{"compound": "trigonal HfNbCSn", "space_group": "P3̄m1", "method": "DFT-r2SCAN", "lattice parameter along the a axis [Å]": 3.300, "unit cell dimension c [Å]": 14.05, "ρ [g/cm³]": 10.08, "nearest-neighbor distance averaged over all atoms [Å]": 2.423}
{"compound": "orthorhombic Ag₃Au₅Al₆", "space_group": "Amm2", "system": "pressurized to 10 GPa", "method": "DFT-r2SCAN", "lattice parameter along the a axis [Å]": 4.733, "length of lattice vector b [Å]": 4.733, "unit cell dimension c [Å]": 19.14, "ρ [g/cm³]": 11.39, "nearest-neighbor distance averaged over all atoms [Å]": 2.619, "d_min(Al–first shell) [Å]": 2.564}
{"compound": "triclinic HfNb₃In₂", "space_group": "P1", "method": "DFT-r2SCAN", "lattice parameter along the a axis [Å]": 5.893, "length of lattice vector b [Å]": 5.898, "unit cell dimension c [Å]": 7.253, "ρ [g/cm³]": 9.661, "nearest-neighbor distance averaged over all atoms [Å]": 2.859, "d_min(Hf–first shell) [Å]": 2.885}
{"compound": "tetragonal Pt₂PdFe₉", "space_group": "P4/mmm", "system": "ε_[001] = -0.5%, uniaxial", "method": "DFT-PBEsol", "lattice parameter along the a axis [Å]": 3.683, "unit cell dimension c [Å]": 10.97, "ρ [g/cm³]": 11.15, "nearest-neighbor distance averaged over all atoms [Å]": 2.592, "d_min(Fe–first shell) [Å]": 2.589, "maximum distance from Fe to its first-shell neighbors [Å]": 2.605}
{"compound": "MnB", "space_group": "Cmcm", "system": "+1.6% biaxial strain in the (010) plane", "method": "DFT-PBEsol", "lattice parameter along the a axis [Å]": 2.959, "length of lattice vector b [Å]": 7.464, "unit cell dimension c [Å]": 2.983, "ρ [g/cm³]": 6.628, "nearest-neighbor distance averaged over all atoms [Å]": 1.985, "d_min(Mn–first shell) [Å]": 2.156, "experimental value": "MnB (Cmcm): a = 3.01, b = 7.639, c = 2.942 Å (single crystal, single-crystal X-ray diffraction, on the paper's own axes); unstrained MnB (orthorhombic, Pnma): density = 6.45 g/cm³"}
{"compound": "C54 TiSi2", "space_group": "Fddd", "method": "DFT-r2SCAN", "lattice parameter along the a axis [Å]": 4.784, "length of lattice vector b [Å]": 8.238, "unit cell dimension c [Å]": 8.518, "ρ [g/cm³]": 4.117, "nearest-neighbor distance averaged over all atoms [Å]": 2.528, "d_min(Ti–first shell) [Å]": 2.547, "experimental value": "a = 4.8, b = 8.27, c = 8.55 Å (quoted from Rosenkranz and Frommeyer, on the paper's own axes), density = 3.9 g/cm³ (orthorhombic)"}
{"compound": "trigonal bismuth monosulfide (BiS)", "space_group": "P3̄m1", "method": "r2SCAN+D3(BJ)", "lattice parameter along the a axis [Å]": 4.094, "unit cell dimension c [Å]": 22.78, "ρ [g/cm³]": 7.264, "nearest-neighbor distance averaged over all atoms [Å]": 2.821, "experimental value": "BiS (phase not stated): density = 7.7 g/cm³"}
{"compound": "cubic Mn₃Ge", "space_group": "Pm3̄m", "system": "120° spin structure", "method": "DFT-PBEsol", "lattice parameter along the a axis [Å]": 3.643, "ρ [g/cm³]": 8.158, "nearest-neighbor distance averaged over all atoms [Å]": 2.576}
{"compound": "rhombohedral LiLa₂FeO₆", "space_group": "R3̄", "system": "ε_[0001] = +1.5%, uniaxial", "method": "DFT-HSE06", "remark": "not the ground state", "lattice parameter along the a axis [Å]": 5.426, "unit cell dimension c [Å]": 13.25, "ρ [g/cm³]": 6.439, "nearest-neighbor distance averaged over all atoms [Å]": 1.975, "d_min(O–first shell) [Å]": 1.833, "maximum distance from O to its first-shell neighbors [Å]": 2.039}
{"compound": "In2Al5Sb6As", "space_group": "R3m", "method": "DFT-HSE06", "lattice parameter along the a axis [Å]": 4.389, "unit cell dimension c [Å]": 75.43, "ρ [g/cm³]": 4.632, "nearest-neighbor distance averaged over all atoms [Å]": 2.666, "d_min(As–first shell) [Å]": 2.621, "maximum distance from As to its first-shell neighbors [Å]": 2.649}
{"compound": "tetragonal Pb₄MnSe₂Te₃", "space_group": "I4mm", "system": "-2.4% equibiaxial strain in (001)", "method": "DFT-HSE06", "remark": "not the ground state", "lattice parameter along the a axis [Å]": 4.345, "unit cell dimension c [Å]": 31.43, "ρ [g/cm³]": 7.973, "nearest-neighbor distance averaged over all atoms [Å]": 2.979, "d_min(Mn–first shell) [Å]": 2.671, "maximum distance from Mn to its first-shell neighbors [Å]": 3.082}
{"compound": "hexagonal Y₂NiGe₃", "space_group": "P6/mmm", "system": "+3% equibiaxial strain in (112̄0)", "method": "DFT-r2SCAN", "lattice parameter along the a axis [Å]": 8.309, "unit cell dimension c [Å]": 4.202, "ρ [g/cm³]": 6.145, "nearest-neighbor distance averaged over all atoms [Å]": 2.559, "d_min(Y–first shell) [Å]": 3.106, "maximum distance from Y to its first-shell neighbors [Å]": 3.288}